DFT results

Calculations on neutral H in an interstitial position (H_i) in In3Al2NP4 [Cm] (30-atom supercell, referenced to the pure elements) with PBEsol yield a formation enthalpy of 0.23 eV.
With PBEsol, we obtain for CrPdAs [Pnma] a polycrystalline longitudinal elastic wave velocity vl of 4.963 km/s, an isotropic aggregate VS of 2.322 km/s and a θD^el of 316.9 K.
With r²SCAN+rVV10, we obtain for ReW2Ni12 [I4/m] an atomic volume of 11.2 Å^3/atom.
Calculations on ordered Sr3Al0.5Ga1.5As4 [P1] with PET-OMAD-S+D3(BJ) (machine-learned potential) yield an isotropic aggregate VS of 2.379 km/s and a θD^el of 268.6 K.
Calculations on Zn3Sn5O8 [P4mm] with r²SCAN+rVV10 yield a volumetric mass density of 5.838 g/cm³, an avg. NN distance rNN of 2.060 Å, a lattice parameter along the a axis of 5.439 Å, a cell length c of 8.822 Å and an average bond length from Zn to its 4 closest atoms of 1.987 Å.
With r²SCAN+D3(BJ), we obtain for the (010) surface of Ba6O5F [C2/m] (t_film = 17.4 Å) a surface formation energy of 1.08 J/m^2.
Calculations on Li substituting for Zn in Y5Zn2Bi [I4/mcm] (1 in 8) with r²SCAN yield a lattice parameter along the a axis of 8.162 Å, a cell length c of 12.95 Å, a mean distance between the dopant and its 9 nearest neighbours of 3.111 Å and a per-atom volume change ΔV/V0 of 0.443 %.
Calculations on a neutral missing Y atom (v_Y) (next to 1 Cu, 2 Se and 3 Te) in Y8CuTe4Se3 [R-3m] (32-atom supercell) with r²SCAN yield an average outward displacement of the defect's nearest neighbors of -0.029 Å and a maximum host-atom displacement Δr_max of 0.174 Å.
With PBEsol+DMFT, we obtain for CoNi6Sb [P4/mmm] a maximum PM-phase persistent d-shell moment of 1.529 μB and a maximum instantaneous local moment of a d shell of 1.842 μB.
With LDA+U+SOC, we obtain for Mn substituting for Fe (Mn_Fe) in H2FePO5 [C2/c] (1/4 substitution) (remark: not the ground state) a net spin magnetic moment per cell of 18.99 μB, a maximum atom-resolved spin moment of 4.308 μB and a largest orbital moment magnitude on any atom of 0.017 μB.
With HSE06, we obtain for neutral antisite Mg on the Zn sublattice (Mg_Zn) in ordered Mg0.5Zn0.5Rh [P4/mmm] (32-atom supercell) a mean density of states in a window of roughly ±0.4 eV centred on EF of 0.372 states/eV per atom.
With HSE06, we obtain for the (101) surface of Sc4ZrNi5 [P4/mmm] (t_film = 6.1 Å) a mean density of states in a window of roughly ±0.2 eV centred on EF of 0.475 states/eV per atom.
With DD-RSH-CAM, we obtain for neutral O in an interstitial position (O_i) in ordered CdS0.4Se0.6 [C2] (40-atom supercell) a theoretical largest energy gap near the Fermi level of 2.026 eV and a theoretical energy gap between occupied and unoccupied states of 2.026 eV.
Calculations on neutral O in an interstitial position (O_i) in Sr5Ca2 [C2/m] (28-atom supercell) with mBEEF yield a mean density of states in a window of roughly ±0.4 eV centred on EF of 1.050 states/eV per atom.
Calculations on lead orthogermanate [Fddd] with PBEsol yield an electron effective mass of 0.54 mₑ.
With HSE06, we obtain for Rh substituting for Si (Rh_Si) (site 1 of 2) in β-B3Si (1/8 substitution) a theoretical largest energy gap near the Fermi level of 0.757 eV, a theoretical energy gap between occupied and unoccupied states of 0.757 eV, a net spin magnetic moment per cell of 1 μB and a maximum atom-resolved spin moment of 0.409 μB. In experiments on undoped B3Si (Imma), the band gap is 2.0 eV (diffuse reflectance).
With r²SCAN, we obtain for the (100) surface of RhSn4 [P4/nbm] (t_film = 12.6 Å) an electron work function of 4.28 eV.
Calculations on Bi substituting for Mo (Bi_Mo) in 3R-moly disulfide [R3m] (1/12 substitution) with PBE0-1/3 yield a net spin magnetic moment per cell of 1 μB.
Calculations on a neutral missing F atom (v_F) (8-fold site) in CsLaPbF6 [P3] (27-atom supercell) with HSE06 yield a theoretical largest energy gap near the Fermi level of 4.079 eV, a theoretical energy gap between occupied and unoccupied states of 1.331 eV, a net spin magnetic moment per cell of 1 μB and a maximum atom-resolved spin moment of 0.112 μB.
Calculations on Ca2PdPtIn12 [I4/mmm] with PET-OMat-S (machine-learned potential) yield a bulk modulus K of 44 GPa.
With HSE06+D3(BJ), we obtain for a neutral missing Cl atom (v_Cl) in ScHCl [R-3m] (24-atom supercell, referenced to the pure elements) (remark: doubtful: it includes the strain energy of another functional's geometry) a formation enthalpy of 4.69 eV.
With r²SCAN, we obtain for neutral antisite Ga on the La sublattice (Ga_La) in La2AuGa7 [P-4m2] (30-atom supercell) a mean density of states in a window of roughly ±0.4 eV centred on EF of 0.296 states/eV per atom.
With r²SCAN, we obtain for BaLaAu4 [P6/mmm] a mean density of states in a window of roughly ±0.2 eV centred on EF of 0.583 states/eV per atom.
Calculations on a neutral Al-on-Zn antisite in Y3Zn2Al3 [Cmcm] (48-atom cell) with PBEsol yield a mean density of states in a window of roughly ±0.4 eV centred on EF of 0.699 states/eV per atom.
Calculations on Se substituting for Al (Se_Al) in NiAs-type aluminium arsenide (1/18 substitution) with r²SCAN+D3(BJ) (remark: doubtful: it includes the strain energy of another functional's geometry) yield a substitution energy E_sub of 2.10 eV.
With PBEsol, we obtain for a neutral missing Ge atom (v_Ge) in CrNiGe [Cmcm] (24-atom supercell, referenced to the pure elements) a formation enthalpy of 2.56 eV.
Calculations on MgCe6Sn [P4/mmm] with r²SCAN yield a maximum atom-resolved spin moment of 1.168 μB.
With LDA (VWN), we obtain for TiIr2Ga [P4/mmm] a mean density of states in a window of roughly ±0.4 eV centred on EF of 0.569 states/eV per atom.
With r²SCAN, we obtain for HfMn2 [P63/mmc] (remark: doubtful) a formation enthalpy of -0.06 eV per atom. When it is measured, the formation enthalpy is -61 kJ/mol (give or take 0.021, by direct synthesis calorimetry).
With LDA, we obtain for a 2D sheet of titanium(IV) selenide [P63/mmc] (3L) (remark: doubtful) an electron work function of 5.62 eV.
Calculations on Fe8Al3 [R-3m] with PBEsol yield a mean density of states in a window of roughly ±0.4 eV centred on EF of 0.836 states/eV per atom, a spin polarization near EF of -17.66 %, a GH of 83.35 GPa, an isotropic Young's modulus in the Voigt–Reuss–Hill (VRH) scheme of 215.9 GPa, a C11 of 334.6 GPa and a C12 of 113.8 GPa.
Calculations on Sb substituting for Si (Sb_Si) (4-fold site) in Zr2NiSi2 [C2/m] (1/12 substitution) with MACE-MPA-0 (machine-learned potential) yield a substitution energy E_sub of 1.32 eV.